In₇AlAs₈ in F4̄3m, No. 216 by r2SCAN+rVV10 → cell volume per atom 27.4 Å³/atom
CaFeCoSi2 in I-4m2 by r2SCAN meta-GGA → cell volume per atom 15.2 Å³/atom
Ti₇N₈ in Fmm2, No. 42 by r2SCAN meta-GGA → cell volume per atom 10.0 Å³/atom
HfFeSi in P6̄2m, No. 189 by r2SCAN meta-GGA → cell volume per atom 14.8 Å³/atom
Ca₁₂Cr₁₁TaO₄₈ in C222, No. 21 by r2SCANh → cell volume per atom 13.7 Å³/atom
GdDy₃Ni₄ in Pm, No. 6 by r2SCAN meta-GGA → cell volume per atom 19.7 Å³/atom
tantalum tetratelluride (TaTe₄) in P4/mcc, No. 124 by r2SCAN+rVV10 → cell volume per atom 29.4 Å³/atom [observed: TaTe4 (P4cc): volume 28.89 Å³/atom (diffraction)]
Cr2(TeO3)3 in P-3c1 by r2SCAN meta-GGA → cell volume per atom 16.0 Å³/atom
MgIrSi in Pnma, No. 62 by r2SCAN meta-GGA → cell volume per atom 15.4 Å³/atom
Pr₂Tm₃Ru₂ in C2/c, No. 15 by r2SCAN meta-GGA → cell volume per atom 26.1 Å³/atom
ScSb3O6(PO4)2 in R-3m by r2SCAN+rVV10 → cell volume per atom 13.0 Å³/atom
MgHf₅TiTaN₁₀ in Cm, No. 8 by r2SCAN meta-GGA → cell volume per atom 11.7 Å³/atom
Li₂PaBr₆ in P3̄1m, No. 162 by r2SCAN+rVV10 → cell volume per atom 28.0 Å³/atom
LaPt in P6₃/mmc, No. 194 by r2SCAN meta-GGA → cell volume per atom 26.6 Å³/atom
Ca₇AgGe₇(PF₆)F₄₂ in R3, No. 146 by r2SCAN meta-GGA → cell volume per atom 13.9 Å³/atom
K₃GaSiO₅ in Pna2₁, No. 33 by r2SCAN meta-GGA → cell volume per atom 15.9 Å³/atom
Y₃ScS₆ in Ia3̄, No. 206 by r2SCAN meta-GGA → cell volume per atom 24.5 Å³/atom
PdSbAs in P2₁3, No. 198 by r2SCAN meta-GGA → cell volume per atom 20.6 Å³/atom
P₁₅S₂ in P1, No. 1 by r2SCAN+rVV10 → cell volume per atom 20.7 Å³/atom
Mn₄Al₄Ge in P4/nmm, No. 129 by r2SCAN meta-GGA → cell volume per atom 14.4 Å³/atom
NaBaSr₄GeSe₅ in Amm2, No. 38 by r2SCAN meta-GGA → cell volume per atom 31.2 Å³/atom
Tl₁₁AuPa₄F₃₂ in P1, No. 1 by PBE0 → cell volume per atom 20.3 Å³/atom
Er₂NiRuSn₂SiTe in P4/nmm, No. 129 by r2SCAN meta-GGA → cell volume per atom 21.1 Å³/atom
BaLa2NiO5 in I4/mcm by r2SCAN meta-GGA → cell volume per atom 15.3 Å³/atom